| Crystal | Space group | System | Method | Remark | Result | experiment |
|---|---|---|---|---|---|---|
| KLaNb2O6 | P4/mmm | - | SCAN | - | density of states N(E) averaged over approximately E<sub>F</sub> ± 0.2 eV 0.286 states/eV per atom | - |
| VPtTe<sub>4</sub> | P2/m, monoclinic | - | DFT-PBEsol | - | total magnetic moment per atom 0.3 μB per atom | - |
| cubic perovskite CaNbO<sub>3</sub> | - | - | DFT-PBE | - | density of states N(E) averaged over approximately E<sub>F</sub> ± 0.2 eV 0.246 states/eV per atom; G<sub>VRH</sub> 67.46 GPa; VRH-averaged elastic modulus E 179.9 GPa; elastic stiffness coefficient c<sub>11</sub> 359.8 GPa; elastic stiffness coefficient c<sub>12</sub> 89.41 GPa; elastic stiffness coefficient c<sub>44</sub> 40.67 GPa | - |
| Ba<sub>3</sub>N | P6<sub>3</sub>/mcm, hexagonal | -0.5% uniaxial strain along [0001] | PET-OMat-S (machine-learned potential) | - | volume per atom 46 A^3/atom | - |
| CaCu5-type YNi<sub>5</sub> | - | - | DFT-PBEsol | - | volume per atom 13 A^3/atom | volume = 13.58 Å³/atom (diffraction) |
| ordered Zr<sub>0.5</sub>Hf<sub>0.5</sub>N | P4/mmm, tetragonal | on the lattice of ZrTiN2 | DFT-PBEsol | - | average nearest-neighbor distance ⟨d<sub>NN</sub>⟩ 2.200 Å; mean bond length between the Hf site and its 6 nearest neighbours 2.204 Å | - |
| KLaHf2O6 | P4/mmm | - | PBE0 | - | theoretical minimum direct band gap 5.992 eV | - |
| In3GaP4 | P-43m | - | SCAN | - | formation energy -0.3 eV per atom | - |
| Lu<sub>2</sub>Ni<sub>12</sub>AsP<sub>6</sub> | Pm, monoclinic | - | DFT-PBE | - | volume per atom 12 A^3/atom | - |
| NbMo<sub>3</sub>N<sub>4</sub> | P-3m1, trigonal | - | PET-OMAD-S (machine-learned potential) | - | G<sub>VRH</sub> 200.6 GPa; VRH-averaged elastic modulus E 502.4 GPa; elastic stiffness coefficient c<sub>11</sub> 516.1 GPa; elastic stiffness coefficient c<sub>12</sub> 223.9 GPa; elastic stiffness coefficient c<sub>13</sub> 221.5 GPa; elastic stiffness coefficient c<sub>33</sub> 703.3 GPa | - |
| GeSiN2O | P21 | +1.5% biaxial strain in the (100) plane | revPBE+D3(BJ)-ATM | - | effective mass of electrons 0.43 m_e | - |
| Ta2Nb2MoC5 | R-3m | - | DFT-PBE | - | formation energy -0.5 eV per atom | - |
| PtCuGe<sub>2</sub> | Pnnm, orthorhombic | - | PET-OMat-S (machine-learned potential) | - | B<sub>0</sub> 125 GPa | - |
| Cd6S3Se2Te | Cm | +0.5% uniaxial strain along [100] | Stillinger-Weber (force field) | - | volume per atom 27 A^3/atom | - |
| TiCo2Al | P4/mmm | -4.5% uniaxial strain along [001] | DFT (LDA) | - | total magnetic moment per atom 0.0 μB per atom | unstrained TiCo2Al (Fm-3m): saturation moment per atom = 0.185 μB |
| TaSnSe<sub>4</sub> | P-3m1, trigonal | -1.5% biaxial strain in the (0001) plane | optB88-vdW | - | volume per atom 25 A^3/atom | - |
| In<sub>6</sub>Se<sub>7</sub> | P2<sub>1</sub>/m, monoclinic | - | PET-OMAD-S (machine-learned potential) | - | volume per atom 25 A^3/atom | In6Se7 (P21): volume = 25.55 Å³/atom (diffraction) |
| BAl<sub>2</sub>N<sub>3</sub> | Immm, orthorhombic | - | DFT-r2SCAN | doubtful | effective mass of electrons 0.78 m_e | - |
| Ba2ZrPbO6 | P4/mmm | - | PET-MAD-S 1.6 (machine-learned potential) | - | elastic stiffness coefficient c<sub>44</sub> 76.52 GPa | - |
| AlBN<sub>2</sub> | P3m1, trigonal | -1.2% biaxial strain in the (0001) plane | PW91 | - | theoretical band gap E<sub>g</sub> 4.1 eV | - |
| Mn<sub>3</sub>PO<sub>7</sub> | R3m, rhombohedral | - | DFT-r2SCAN | - | total magnetic moment per atom 1.1 μB per atom | - |
| ordered Sn<sub>0.5</sub>Si<sub>0.5</sub>O<sub>2</sub> | P2<sub>1</sub>/c, monoclinic | - | revTPSS | - | theoretical minimum direct band gap 2.293 eV | - |
| Li4PtPdF12 | R-3m | - | PET-MAD-S 1.6 (machine-learned potential) | - | volume per atom 13 A^3/atom | - |
| GaAl<sub>2</sub>As<sub>3</sub> | P3m1, trigonal | - | DFT (LDA) | - | B<sub>0</sub> 74 GPa | - |
| ReAsBr | P-6m2, hexagonal | - | MACE-MPA-0 (machine-learned potential) | doubtful: it includes the strain energy of another functional's geometry | formation energy 0.3 eV per atom | - |
| baddeleyite-type HfO<sub>2</sub> | - | -2% uniaxial strain along [010] | DFT-PBE | doubtful | harmonic average of the effective mass of holes over crystal directions 2.470 m_e | - |
| Co2ZnO3 | C2/m | spins alternating (010) planes | vdW-DF-cx | - | theoretical band gap E<sub>g</sub> 0.0 eV | - |
| InGaPAs | R3m, rhombohedral | +1% biaxial strain in the (0001) plane | DFT-PBE | - | frequency of the lowest Γ-point optical mode (negative values denote imaginary frequencies) 56.08 cm⁻¹ | - |
| chalcopyrite AgGaSe<sub>2</sub> | - | -3.6% biaxial strain in the (001) plane | DFT-PBEsol | without LO-TO splitting | highest Γ-point phonon frequency 246 cm⁻¹ | unstrained AgGaSe2 (I-42d): highest zone-centre phonon = 252 cm⁻¹ (by infrared spectroscopy) |
| cubic perovskite BaNbO<sub>3</sub> | Pm-3m, cubic | - | DFT-PBEsol | - | density of states N(E) averaged over approximately E<sub>F</sub> ± 0.2 eV 0.240 states/eV per atom; G<sub>VRH</sub> 96.27 GPa; VRH-averaged elastic modulus E 246.6 GPa; elastic stiffness coefficient c<sub>11</sub> 353.8 GPa; elastic stiffness coefficient c<sub>12</sub> 104.2 GPa; elastic stiffness coefficient c<sub>44</sub> 80.85 GPa | - |
| Pb<sub>3</sub>SnTi<sub>2</sub>O<sub>9</sub> | Pmm2, orthorhombic | - | DFT-PBEsol | - | B<sub>0</sub> 110 GPa | - |
| Ga3N2P | P3m1 | -2% biaxial strain in the (0001) plane | DFT-PBEsol | - | relative change in the (0001) interplanar spacing 1.097 % | - |